First-principles data

HSE06 gives PbFCl-type CaHCl [P4/nmm] a calculated band gap of 5.03 eV.
r²SCAN predicts that BaSrTi$_{2}$N$_{4}$ [P4mm] has a calculated band gap of 1.11 eV.
r²SCAN predicts that α-MnS [Fm-3m] has a calculated band gap of 1.71 eV.
HSE06 gives Ag2PbSiS4 [Ama2] a calculated band gap of 2.26 eV. Experiment gives Ag2PbSiS4 (orthorhombic) a band gap of 1.87 eV.
r²SCAN gives Cs2MgHfO4 [I-4] a calculated band gap of 4.38 eV.
HSE06 gives LiWO$_{3}$(OH)·H$_{2}$O [Pc] a calculated band gap of 4.00 eV.
DD-r2SCANH with spin-orbit coupling gives Na2MgSnTe4 [I-4] a calculated band gap of 2.24 eV.
r²SCAN gives RbNaMg2F6 [P4mm] a calculated band gap of 7.61 eV.
r2SCAN+D4 predicts that gamma-glycine (C$_{2}$H$_{5}$O$_{2}$N) has a calculated band gap of 5.56 eV. Measurements on it find an optical gap of 4.86 eV (UV-vis transmission).
r2SCAN+rVV10 predicts that RbAgBr$_{2}$ [Cmcm] has a calculated band gap of 2.35 eV.
HSE06 gives PbHfO$_{3}$ (lead hafnate) [R3c] a calculated band gap of 4.08 eV. Experiment gives PbHfO3 (perovskite, Pbam) a band gap of 3.4 eV (optical measurement).
HSE06 gives HgI$_{2}$ (mercuric iodide) [P$\bar{3}$m1] a calculated band gap of 1.99 eV. In the lab, HgI2 (red tetragonal, P42/nmc) shows a band gap of 2.1 eV (300 K).
HSE06 predicts that NbOCl$_{3}$·H$_{2}$O [P1] has a calculated band gap of 4.12 eV.
HSE06 predicts that K$_{2}$Sb$_{2}$B$_{2}$O$_{7}$ [P$\bar{3}$m1] has a calculated band gap of 3.86 eV.
HSE06 predicts that Ge$_{5}$Te$_{4}$I$_{2}$ [C2] has a calculated band gap of 0.99 eV.
r2SCAN+rVV10 predicts that Zr$_{4}$Si$_{3}$Sb$_{5}$ [P$\bar{4}$m2] has a calculated band gap of 0.00 eV.